Simulation summary

TmCuO₂ (space group Pnnm) by r²SCAN → shear modulus G 60 GPa, modulus of elasticity 154 GPa
Ta8Nb8InSe7 (space group P4mm) by r2SCAN+rVV10 → calculated E_gap 0.00 eV
GeC11F24 (space group Pc), no spin by rev-vdW-DF2 → heat of formation -1.22 eV atom⁻¹
Li₃SrCaPN₄ (space group P2₁) by r²SCAN → atomic volume 12.2 Å^3/atom
Cs₂SiSb₂ (space group C2/c) by r2SCAN+rVV10 → atomic volume 40.9 Å^3/atom
monoclinic MnSb₂S₄ (space group C2/m), (102̄) slab by r2SCAN+rVV10 → E_surf 0.36 J/m^2
Mn₂Al (space group I4/mmm) by r²SCAN → shear modulus G 76 GPa, modulus of elasticity 177 GPa
Ba₅NiCu₄ (space group Cmcm) by r²SCAN → crystal density 4.79 g/cm³, E_compound − E_competing phases 66 meV per atom, cohesive energy of the solid 3.01 eV atom⁻¹, density of states at the Fermi level 0.77 per eV per atom
Li₂GaRhTi₂O₈ (space group P2₁2₁2₁) by r²SCAN → net spin moment 0.00 μ_B/atom
corundum-type Mg₄Ta₂O₉ by r2SCANh → heat of formation -3.11 eV atom⁻¹
Na2HI (space group Cmcm) by r2SCAN+rVV10 → atomic volume 24.0 Å^3/atom
Mn3GaGe4 (space group P-4n2), (103) surface by r²SCAN → E_surf 0.83 J/m^2
BiGaTeO₆ (space group P3̄1c) by HSE → calculated E_gap 3.53 eV; vs experiment: BiGaTeO6 (P312): band gap = 3.49 eV (298 K, UV-vis diffuse reflectance)
Ge₂TeS (space group P6₃mc) by HSE → calculated E_gap 0.76 eV
nickel monosilicide (NiSi) (space group Pmmn), single antimony impurity atom by r²SCAN → Sb solution enthalpy 2.21 eV, enthalpy of dissolution per Sb atom at saturation 2.21 eV, Sb impurity relaxation volume Ω_rel 11.1 Å³, change in heat of solution ΔH_sol on going from the elemental reference to saturation 0.00 eV
AgInSnSe₂S₂ (space group Imma) by DD-r2SCANH with spin-orbit coupling → Eg^dir − Eg (DD-r2SCANH) 0.02 eV